When Eu substituting for La in Ba2LaTaO6 (R-3) (1 in 4) is calculated with GGA-PBEsol, the lattice constant a is 6.088 Å, the lattice constant c is 14.65 Å, the mean distance from the doped site to its 6 nearest neighbours is 2.298 Å and the change in volume per atom is -1.193 %.
We ran r²SCAN on the zirconium titanium vanadium nitride Zr₂Ti₃V₃N₄ (Pm) and found that its lattice constant a is 5.119 Å, its lattice constant b is 3.003 Å and its lattice constant c is 9.726 Å.
When intermetallic Ru₃RhAl₈ (C2/m) is calculated with r²SCAN, the lattice constant a is 9.901 Å, the lattice constant b is 8.412 Å, the lattice constant c is 4.432 Å, the density is 6.253 g/cm³, the mean distance to the nearest neighbour is 2.580 Å and the mean distance from Rh to its 14 nearest neighbours is 2.794 Å.
When a tungsten substitutional on tantalum (W_Ta) in potassium tantalum niobium oxide K₄Ta₃NbO₁₂ (Im-3m) (on 1 of 6 sublattice sites) is calculated with r²SCAN, the lattice constant a is 7.968 Å, the mean distance from the doped site to its 6 nearest neighbours is 1.943 Å and the change in volume per atom is -0.577 %.
When the lanthanum copper arsenide La₂Cu₄As₃ (I-4m2) is calculated with r²SCAN, the lattice constant a is 4.148 Å, the lattice constant c is 20.36 Å, the density is 7.178 g/cm³, the mean distance to the nearest neighbour is 2.581 Å and the mean distance from As to its 4 nearest neighbours is 2.487 Å.
When intermetallic Mn₂CoGa (F-43m) is calculated with r²SCAN, the lattice constant a is 5.893 Å. As measured, it has a = 5.869 Å (295 K, powder X-ray diffraction).
When Cu substituting for Ti in gamma-TiAl (P4/mmm) (1 in 16) is calculated with r²SCAN, the lattice constant a is 2.809 Å, the lattice constant c is 4.034 Å, the mean distance from the doped site to its 12 nearest neighbours is 2.794 Å and the change in volume per atom is -0.855 %.
When SrCuRhSb2 (P4/nmm) is calculated with r²SCAN, the lattice constant a is 4.584 Å, the lattice constant c is 10.68 Å, the density is 7.368 g/cm³, the mean distance to the nearest neighbour is 2.804 Å and the shortest distance between two atoms is 2.620 Å.